Simulation summary

We ran MACE-MPA-0 (machine-learned potential) on MnFePt₃Ni₃ (P-4m2, tetragonal) ((001)-plane biaxial strain: +1.5%) and found that its volume per atom is 13.5 A^3/atom.

When HgZnSeTe (Pmm2, orthorhombic) is calculated with PBE+D3(BJ), the volume per atom is 29.2 A^3/atom.

When TaNbC2 (P-6) (-0.8% biaxial strain in the (0001) plane) is calculated with DFT-PBEsol, the volume per atom is 11.8 A^3/atom.

Experimentally, CuI (P63mc) has a volume of 28.51 Å³/atom (diffraction). We ran DFT-PBE on wurtzite CuI (P63mc) and found that its volume per atom is 28.1 A^3/atom.

We ran DFT-PBEsol on Co₂Ga (Cmmm, orthorhombic) and found that its volume per atom is 11.3 A^3/atom.

We ran rev-vdW-DF2 on B2 IrAl and found that its volume per atom is 13.6 A^3/atom.

We ran SevenNet-l3i5+D3(BJ) (machine-learned potential) on Zn₂HfPbO₆ (R3, rhombohedral) and found that its volume per atom is 12.1 A^3/atom.

In the lab, SnO2 (P42/mnm) shows a volume of 11.97 Å³/atom (diffraction). We ran WC on SnO₂ (tin(IV) oxide) (P4₂/nmc, tetragonal) and found that its volume per atom is 11.6 A^3/atom.